Calculations on hexagonal WMoSe2Te2 [P-6m2, No. 187] with r2SCAN yield a theoretical smallest direct gap of 0.418 eV. With PBEsol, we obtain for monoclinic Mo2CoS4 [C2/m, No. 12] ((001) plane strained biaxially by +0.5%) a longest S–neighbour distance in the first coordination sphere of 2.549 angstrom and an out-of-plane strain ε⊥ for the (001) orientation of -0.381 %. With PBEsol, we obtain for tetragonal InNbO4 (indium orthoniobate) [P-4m2, No. 115] (under 4 GPa pressure) a V/N of 10.9 Å³ per atom. In the lab, InNbO4 (P2/c) at ambient pressure shows a volume of 11.96 Å³/atom (diffraction). With WC, we obtain for monoclinic TiNbMoSi6 [P2, No. 3] ((001) plane strained biaxially by +1.2%) a V/N of 14.2 Å³ per atom. Calculations on RuCu2Co3 [P3m1] with MACE-MPA-0 (machine-learned potential) yield an elastic stiffness c44 of 63.56 GPa, a Poisson's ratio (Voigt–Reuss–Hill average) of 0.314, a longitudinal wave speed cL in a polycrystal of 5.551 km/s, an isotropic aggregate VS of 2.892 km/s and a Debye temperature derived from elastic moduli of 422.5 K. With r2SCAN+D3(BJ)-ATM, we obtain for SnGeSi2O8 [Pm] (+0.75% biaxial strain in the (001) plane) a V/N of 9.2 Å³ per atom. Calculations on orthorhombic PtCuAl4 [Cmmm, No. 65] with PET-OMat-S (machine-learned potential) yield a ΔEf of -0.34 eV per atom. With rev-vdW-DF2, we obtain for eta-Hf3N2 [R-3m, No. 166] ((0001) plane strained biaxially by +2%) a density of states within about 0.2 eV of the Fermi energy of 0.305 states/eV per atom, a ΔE vs. the undeformed cell of 14.69 meV/atom and an average in-plane stress (σxx + σyy)/2 (tensile > 0) of 8.235 GPa. With PET-OMAD-S (machine-learned potential), we obtain for LiInSn [P63/mmc] (remark: without LO-TO splitting) a top zone-centre optical mode of 273 cm⁻¹. With SevenNet-l3i5 (machine-learned potential), we obtain for Ta2As3 [C2/m] (remark: without LO-TO splitting) a top zone-centre optical mode of 266 cm⁻¹. With PET-OMat-S (machine-learned potential), we obtain for rhombohedral Ti4Co7Ge3Si3 [R3m, No. 160] an elastic stiffness c44 of 100.4 GPa, a Poisson's ratio (Voigt–Reuss–Hill average) of 0.249, a longitudinal wave speed cL in a polycrystal of 6.795 km/s, an isotropic aggregate VS of 3.928 km/s and a Debye temperature derived from elastic moduli of 555.2 K. Calculations on MgZnTe2 [P3m1] (-2.4% biaxial strain in the (0001) plane) with PBEsol yield a V/N of 29.6 Å³ per atom. Calculations on cubic scandium mononitride ((001) plane strained biaxially by -1%) with PBEsol yield a V/N of 11.0 Å³ per atom. As measured, unstrained ScN (Fm-3m) has a volume of 11.39 Å³/atom (diffraction). Calculations on monoclinic Co3Ni2Si10 [C2/m, No. 12] with PBE yield a density of states within about 0.4 eV of the Fermi energy of 0.231 states/eV per atom. With PBEsol, we obtain for C15 HfNi2 [Fd-3m] a V/N of 13.2 Å³ per atom. Experiment gives it a volume of 13.72 Å³/atom (diffraction). Calculations on orthorhombic CoAu2Ag [Pmm2, No. 25] with EAM (force field) yield an incompressibility of 160 GPa. Calculations on W2MoReS8 [P-6m2] with GFN1-xTB (tight binding) (remark: doubtful: it relaxed to a cell whose proportions differ from the given one's by over 8%) yield a V/N of 17.3 Å³ per atom. With PBE+D3(BJ), we obtain for tetragonal ZnPb3O4 [P4mm, No. 99] (remark: without LO-TO splitting) a top zone-centre optical mode of 477 cm⁻¹. Calculations on a sheet of SnGeSe4 with PBE (remark: without LO-TO splitting) yield a top zone-centre optical mode of 273 cm⁻¹. With r2SCAN, we obtain for orthorhombic iron disulphide (remark: doubtful) an electron band mass of 1.59 m_0. With PBE, we obtain for orthorhombic WSnS4 [Cmmm, No. 65] (under 3 GPa pressure) a density of states within about 0.2 eV of the Fermi energy of 0.472 states/eV per atom. With PBE+D3(BJ), we obtain for hexagonal SbNbS4 [P-6m2, No. 187] ((0001) plane strained biaxially by +2%) an a of 3.487 angstrom, a lattice parameter c of 11.80 angstrom, a density of 4.581 g/cc, a mean nearest-neighbour distance of 2.579 angstrom, a minimum distance from Nb to its nearest neighbors of 2.512 angstrom and a longest Nb–neighbour distance in the first coordination sphere of 2.512 angstrom. With optB88-vdW, we obtain for monoclinic ZrTa7C8 [P2/m, No. 10] a density of states within about 0.4 eV of the Fermi energy of 0.318 states/eV per atom. Calculations on AgNO3 [R3m] with PBE yield a ΔEf of -0.23 eV per atom. In experiments on AgNO3 (Pbca), the formation enthalpy is -124 kJ/mol (at 298 K). With PBE+D3(BJ), we obtain for orthorhombic Mo3SnS8 [Pmm2, No. 25] ((010) plane strained biaxially by +1.2%) a longest Mo–neighbour distance in the first coordination sphere of 2.463 angstrom and an out-of-plane strain ε⊥ for the (010) orientation of -0.594 %. Calculations on orthorhombic Pb3HfZr2O9 [Cmmm, No. 65] (constrained to the Pb3HfTi2O9 lattice) with PBE0 yield a theoretical energy gap of 4.18 eV. With PBE, we obtain for 3C-SiC [F-43m] (-1.5% uniaxial strain along [001]) a V/N of 10.4 Å³ per atom. When unstrained SiC (F-43m) is measured, the volume is 10.35 Å³/atom (diffraction). With PBEsol, we obtain for monoclinic ordered Ta0.25Nb0.75P [C2, No. 5] a minimum distance from Ta to its nearest neighbors of 2.520 angstrom and a longest Ta–neighbour distance in the first coordination sphere of 2.522 angstrom. With PBE, we obtain for a sheet of PtTa2S4Se2 a density of states within about 0.2 eV of the Fermi energy of 0.160 states/eV per atom. With r2SCAN, we obtain for cubic lanthanum(III) oxide ((111) plane strained biaxially by +2.4%) a ΔE vs. the undeformed cell of 12.02 meV/atom and an average in-plane stress (σxx + σyy)/2 (tensile > 0) of 4.227 GPa. With PET-OMat-S (machine-learned potential), we obtain for trigonal Cd3Mg3S5Te [P3m1, No. 156] a lowest zone-center optical phonon frequency (negative if imaginary) of 22.57 cm⁻¹. With GW (G0W0 from PBE), we obtain for tetragonal barium titanium oxide [P4mm, No. 99] a theoretical smallest direct gap of 3.729 eV. As measured, BaTiO3 (P4mm) has a smallest direct gap of 3.05 eV (tetragonal, single crystal, 298 K, from k^2 extrapolation, optical absorption edge).